Computed values

With r²SCAN+rVV10, we obtain for zircon-type LuPO4 (I41/amd) a hole effective mass (harmonic mean over directions) of 2.598 m_e.
Calculations on TlInNP (R3m) with r²SCAN+SOC (remark: doubtful) yield a mean magnitude of the group velocity on the Fermi surface of 3.350 10⁵ m/s.
Calculations on a freestanding sheet of tin(II) oxide (SnO) with DFT (r2SCAN) yield an electron affinity χ of 2.30 eV.
Calculations on CaHgGeSe3 (P-6) with PET-OMat-S (machine-learned potential) yield a minimum optical phonon frequency ω_min at the Γ point (imaginary modes negative) of 31.17 cm^-1.
Calculations on CuBa2Te3 (#174) (at p = 8 GPa) with LAK (remark: doubtful) yield a density of states at the Fermi energy of 0.226 states/eV per atom.
Calculations on WNb3C2 (#8) with SCAN (remark: doubtful: it includes the strain energy of another functional's geometry) yield a formation enthalpy of -0.45 eV/atom.
Calculations on cubic lead(II) titanate (#221) with PBE0 yield a computed energy gap of 3.47 eV.
With CHGNet 0.3.0 (machine-learned potential), we obtain for Al2BiLaO6 (#121) (+0.75% (001) biaxial strain) an E_strain of 1.061 meV/atom and an average of the two in-plane principal stresses (tension taken as positive) of 1.837 GPa.
Calculations on Ni4Fe3YO12 (#204) with PBE+U yield a net magnetic moment μ of 0.25 Bohr magnetons per atom.
Calculations on LaIrSi-type PtBaAs with DFT (PBE) yield a volumetric mass density of 8.518 g/cm^3, a mean nearest-neighbour (NN) spacing of 2.759 angstrom, a lattice parameter a of 6.823 angstrom and a ⟨dNN⟩ (As site, 3-fold coordination) of 2.473 angstrom. In the lab, it shows a = 6.716 Å (SrSi2-type derivative).
With PET-MAD-S 1.6 (machine-learned potential), we obtain for NbC (P63/mmc) a minimum optical phonon frequency ω_min at the Γ point (imaginary modes negative) of 161.6 cm^-1.
With Tersoff (force field), we obtain for hexagonal-diamond germanium (+2.4% (0001) biaxial strain) (remark: without LO-TO splitting) a maximum zone-center phonon frequency (no LO-TO splitting) of 322 cm^-1. Experiment gives unstrained Ge (4-layer polytype, P63/mmc) a highest zone-centre phonon of 299 cm⁻¹ (powder, Raman).
With SevenNet-0 (machine-learned potential), we obtain for In5P3Bi2 (#119) (remark: doubtful: it relaxed to a cell whose proportions differ from the given one's by over 8%) a formation enthalpy of -0.06 eV/atom.
With r²SCANh, we obtain for Al4PAs3 (#25) (-1.6% (001) biaxial strain) a computed direct band gap of 2.275 eV.
With r²SCAN+rVV10, we obtain for calcite-type iron(II) carbonate (remark: not the ground state) a highest spin moment of any atom of 3.658 μ_B. Measurements on FeCO3 (R-3c) find an ordered moment of 5 μB (calcite type, for Fe, neutron diffraction).
Calculations on Cd2AsBr (#160) with optB88-vdW (remark: without LO-TO splitting) yield a maximum zone-center phonon frequency (no LO-TO splitting) of 207 cm^-1.
Calculations on GaKSe2 (#122) (biaxially strained by +2.4% in the (001) plane, cell otherwise fixed) with RPBE yield a computed direct band gap of 1.542 eV.
With PBE+D3(BJ), we obtain for Mo2S2SeTe (#156) a density of electronic states g(E) within roughly 0.4 eV on either side of the Fermi level of 0.083 states/eV per atom.
With PBE+D3(BJ), we obtain for PtHfS4 (#10) an average volume per atom of 19.7 Å3/atom.
With DFT (LDA), we obtain for MgZn3S4 (Pm-3m) (at 7.5 GPa) an average volume per atom of 15.0 Å3/atom.
With MACE-MPA-0 (machine-learned potential), we obtain for Al4P3As (#121) a Hill shear modulus of 43.20 GPa, a Young's modulus (Voigt–Reuss–Hill average) of 112.5 GPa, a C11 of 130.5 GPa, a C12 of 76.95 GPa, a C13 of 76.97 GPa and a C33 of 128.9 GPa.
Calculations on WMoSeTe3 (P3m1) (+1% biaxial strain in the (0001) plane) with rev-vdW-DF2 yield a lattice parameter a of 3.512 angstrom, a length of lattice vector c of 13.74 angstrom, a volumetric mass density of 8.389 g/cm^3, a mean nearest-neighbour (NN) spacing of 2.682 angstrom, a shortest Se–X distance (X in the first shell) of 2.578 angstrom and a longest center-to-vertex distance in the Se coordination polyhedron of 2.578 angstrom.
Calculations on Ga2PAs (#26) (+2.4% strain applied along the [010] axis) with MACE-MPA-0 (machine-learned potential) yield an E_strain of 4.060 meV/atom and a stress along the uniaxial loading direction (positive for tension) of 2.423 GPa.
With DFT (LDA), we obtain for wurtzite ZnO (P63mc) a C13 of 123.5 GPa, a C33 of 243.2 GPa, a C44 of 38.62 GPa, a Voigt-Reuss-Hill Poisson ratio ν_VRH of 0.377, a polycrystalline P-wave velocity of 6.052 km/s and a vt (polycrystal) of 2.690 km/s. When it is measured, the C13 is 105 GPa (wurtzite), the C33 is 210.9 GPa (zincite, single crystal, 298 K), the C44 is 42.5 GPa (at room temperature, on a single crystal), the Poisson's ratio is 0.358 (hexagonal, polycrystal, 293 K), the longitudinal speed of sound is 6.4 km/s (300 K) and the transverse speed of sound is 2.84 km/s (293 K).
With DFT (PBEsol), we obtain for ZrHfSe4 (#119) (-3% strain applied along the [001] axis) an E_strain of 2.997 meV/atom and a stress along the uniaxial loading direction (positive for tension) of -1.278 GPa.
Calculations on PtTi2ZrSi4 (#6) (+3% strain applied along the [010] axis) with PET-OMat-S (machine-learned potential) yield an average volume per atom of 15.7 Å3/atom.
Calculations on Cr2SrAs2 (#139) (+3.6% strain applied along the [001] axis) with DFT (PBE) yield a net magnetic moment μ of 0.00 Bohr magnetons per atom.
With DFT (PBEsol), we obtain for a freestanding sheet of TiZrHf2S8 an electron effective mass of 0.49 m_e.
Calculations on dibismuth tritelluride (Bi2Te3) (#166) with PET-OMat-S+D3(BJ) (machine-learned potential) yield a C44 of 26.57 GPa and a Voigt-Reuss-Hill Poisson ratio ν_VRH of 0.312. In the lab, it shows a C44 of 27.38 GPa (single crystal, 300 K).
Calculations on Ni4In7Sb (R3m) (+1.2% biaxial strain in the (0001) plane) with DFT (PBE) yield a computed energy gap of 0.00 eV.
Calculations on zinc-blende ZnS (F-43m) (+2.4% shear strain between [001] and [110]) with DFT (PBEsol) yield a mean nearest-neighbour (NN) spacing of 2.313 angstrom, a shortest Zn–X distance (X in the first shell) of 2.313 angstrom and a longest center-to-vertex distance in the Zn coordination polyhedron of 2.327 angstrom.
Calculations on hexagonal perovskite rubidium nickel trichloride (-2% (0001) biaxial strain) with hybrid DFT (HSE06) yield a computed energy gap of 3.90 eV.